Calculated properties

## wurtzite InN (space group #186)
PET-OMAD-S (machine-learned potential) results
C44: 42.76 GPa
ν_VRH: 0.333
Vickers hardness (empirical model): 7.322 GPa
polycrystalline longitudinal sound velocity: 5.305 km/s
isotropic aggregate VS: 2.654 km/s
θD from elastic constants: 355.2 K
experiment: Vickers hardness 11.2 GPa, Debye temperature 660 K (wurtzite, calorimetric, calorimetry); InN (P63mc): C44 55 GPa (film, grazing-incidence inelastic x-ray scattering)

## ordered In0.75Ga0.25Se (space group #156), uniaxially strained by -0.5% along [1-100]
PBE+D3(BJ) results
average strain perpendicular to the loading direction: 0.122 %

## Ru4GePb (space group #174)
PBEsol results
magnetic moment: 0.06 Bohr magnetons per atom

## WCo3PtPd3 (space group #115), cell parameters taken from WCo3PtNi3
r2SCAN results
magnetic moment: 0.43 Bohr magnetons per atom

## PSeS (space group C2/m)
PET-OMat-S+D3(BJ) (machine-learned potential) results
remark: without LO-TO splitting
ω_max(Γ): 489 cm-1

## Cu4TiS4 (space group #121)
PBE results
electron effective mass m*: 0.80 m_0

## Ti6BSi2 (space group #189)
PET-OMAD-S (machine-learned potential) results
cell volume per atom: 14.3 Å^3/atom
experiment: volume 14.86 Å³/atom (diffraction)

## Mg2Ni3P (space group #166), uniaxially strained by +1.5% along [0001]
MACE-MPA-0 (machine-learned potential) results
cell volume per atom: 13.0 Å^3/atom

## Zr3RuN4 (space group P-6m2)
RPBE results
remark: doubtful: it includes the strain energy of another functional's geometry
E_f: -0.96 eV atom⁻¹

## ordered Ge1.5Si1.5N4 (space group #9), (001) biaxial strain, ε = -1.2%
PBE results
strain energy per atom: 4.254 meV per atom
⟨σ∥⟩ (tension positive): -4.828 GPa

## ordered Cd0.5Zn0.5S0.5Se0.5 (space group #25), (001) biaxial strain, ε = -1.6%
GLLB-SC results
electron effective mass m*: 0.14 m_0

## SnSe2 (space group Ibam), +1% uniaxial strain along [100]
r2SCAN+D3(BJ) results
d_max from Se to its first coordination shell: 2.553 Å